DFT results

antifluorite lithium telluride, at 0.5 GPa
functional: B3LYP
calculated band gap: 4.35 eV

strontium stannate (space group Pm-3m, no. 221), on the lattice of SrTiO3
functional: DFT-PBE
remark: without LO-TO splitting
top optical phonon: 834 cm-1

4H-silver (space group P63/mmc, no. 194)
functional: PET-OMat-S (machine-learned potential)
volume: 17.8 Å³/atom
measured: volume 18.04 Å³/atom (diffraction)

AuGaS2 (space group P-6m2, no. 187)
functional: PBE+rVV10L
remark: doubtful: it includes the strain energy of another functional's geometry
energy of formation: -0.15 eV/atom

cotunnite-type calcium hydride (space group Pnma, no. 62), -0.8% biaxial strain in the (010) plane
functional: DFT-PBE
remark: without LO-TO splitting
top optical phonon: 1132 cm-1

ordered Ge1.5Si1.5N4 (space group C2, no. 5), +2.4% uniaxial strain along [001]
functional: DFT (LDA)
volume: 10.3 Å³/atom

ordered Ga0.5Al0.5Sb (space group P-4m2, no. 115), +2% uniaxial strain along [110]
functional: DFT-PBE
mean transverse strain: -0.593 %

SrBiO2I (space group Cmcm, no. 63), -0.5% uniaxial strain along [100]
functional: DFT-PBEsol
lattice constant a: 5.821 Å
lattice constant b: 13.43 Å
lattice constant c: 5.741 Å
density: 6.743 g/cm³
mean distance to the nearest neighbour: 2.527 Å
shortest distance from Sr to its first shell of neighbours: 2.463 Å
measured: SrBiO2I (Cmcm): a = 5.872, b = 13.534, c = 5.736 Å (diffraction, on the paper's own axes)

ordered PtSn0.5Si0.5 (space group Pmn21, no. 31), +2% biaxial strain in the (001) plane
functional: DFT-r2SCAN
remark: doubtful
energy relative to the unstrained cell: 9.082 meV/atom

MgHgCu (space group Imma)
functional: DFT (LDA)
density of states within about 0.2 eV of the Fermi level: 0.315 states/eV per atom

Y2AlN3 (space group P-3m1, no. 164)
functional: PET-OMat-S (machine-learned potential)
elastic constant C44: 94.43 GPa

B2 ruthenium aluminide (space group Pm-3m, no. 221), +2.4% biaxial strain in the (001) plane
functional: DFT-r2SCAN
density: 7.806 g/cm³
mean distance to the nearest neighbour: 2.607 Å
shortest distance from Ru to its first shell of neighbours: 2.607 Å
longest distance from Ru to its first shell of neighbours: 2.607 Å
strain normal to the (001) plane: -2.025 %
measured: unstrained RuAl (B2, Pm-3m): density 7.95 g/cm³

Pd6GeSi2 (space group P-6, no. 174)
functional: MACE-MPA-0 (machine-learned potential)
bulk modulus: 161 GPa

SnMgO2 (space group P21/m)
functional: TPSS
mean electron mass: 0.64 m_e

LaZn (space group Pm-3m)
functional: rSCAN
bulk modulus: 49 GPa

WSeTe (space group P63mc, no. 186)
functional: PBE0@PBE
calculated band gap: 1.72 eV